Crystal & Space group & System & Functional & Remark & Result & experiment \\
\hline
lithium scandium niobium oxide LiSc₂NbO₆ & R3 & - & HSE & - & calculated least direct gap 5.67 eV & - \\
Cu3VO4 & I-42m & - & HSE & - & calculated least direct gap 1.98 eV; density 5.35 g/cm³ & optical gap = 1.17 eV (roughly, at an unstated temperature, by diffuse reflectance, on a powder) \\
chromium oxide CrO₃ & R3 & - & HSE & - & calculated least direct gap 2.58 eV & CrO3 (Ama2): optical gap = 2.0 eV (crystalline) \\
strontium scandium vanadium oxide Sr₂ScVO₆ & Fm3̄m & - & HSE & - & calculated least direct gap 2.75 eV & - \\
cesium lithium iodide Cs₂Li₃I₅ & C2/m & - & HSE & - & calculated least direct gap 4.96 eV & - \\
low-pressure Mg₃BN₃ & - & - & r2SCANh & - & calculated least direct gap 2.51 eV; density 2.42 g/cm³; energy above competing phases 20 meV/atom & density = 2.39 g/cm³ (hexagonal, Mg3BN3(I), low-pressure phase) \\
Co₂PoI₅ & P1 & - & HSE & - & calculated least direct gap 1.39 eV & - \\
dysprosium aluminum oxide DyAlO₃ & P6₃cm & - & HSE & 4f levels left out & calculated least direct gap 5.71 eV & - \\
lead lutetium telluride PbLu₂Te₄ & C2/m & - & HSE & - & calculated least direct gap 1.98 eV & - \\
K₂FeIO₆ & Fm3̄m & - & HSE & - & calculated least direct gap 2.63 eV; density 4.94 g/cm³ & - \\
Ca₃BeON₂ & P4/mmm & - & HSE & - & calculated least direct gap 2.37 eV & - \\
vanadium oxide V₃O₅ & Cm & - & r2SCAN+U & - & calculated least direct gap 0.29 eV & V3O5 (monoclinic, low-temperature, P2/c): optical gap = 0.62 eV (below the 430 K transition, optical data) \\
K₃ZrBBr₁₀ & R3c & - & HSE & - & calculated least direct gap 4.15 eV & - \\
potassium lead oxide K₄PbO₄ & P1̄ & spin-restricted & GGA-PBE & - & calculated least direct gap 1.75 eV & - \\
potassium copper platinum chloride KCuPtCl₆ & R3 & - & HSE & - & calculated least direct gap 1.83 eV & - \\
Ge₂TeSe & P6₃mc & - & HSE & - & calculated least direct gap 0.97 eV & - \\
AlSeCl & Pnnm & - & HSE & - & calculated least direct gap 4.76 eV & - \\
cesium cadmium iodide CsCdI₃ & C2/m & - & HSE & - & calculated least direct gap 4.07 eV; density 3.52 g/cm³; energy above competing phases 20 meV/atom & - \\
Sr2Sb2O7 & Imma & - & HSE & - & calculated least direct gap 3.74 eV; calculated band gap with spin-orbit coupling 3.42 eV; density 5.90 g/cm³; energy above competing phases -42 meV/atom & band gap = 3.86 eV (powder, UV-vis diffuse reflectance) \\
radium strontium bromide RaSr₂Br₆ & P3̄m1 & - & HSE & - & calculated least direct gap 5.68 eV & - \\
ytterbium hafnium oxide YbHfO₃ & Pnma & - & GGA-PBE & - & calculated least direct gap 0.65 eV & - \\
Mg(BrO₃)₂ & P2₁ & - & r²SCAN & - & calculated least direct gap 4.87 eV & - \\
NbOCl₂ & C2/c & - & HSE & - & calculated least direct gap 1.92 eV & - \\
CsIO₃ & R3m & - & HSE & - & calculated least direct gap 4.30 eV & band gap = 4.2 eV (powder) \\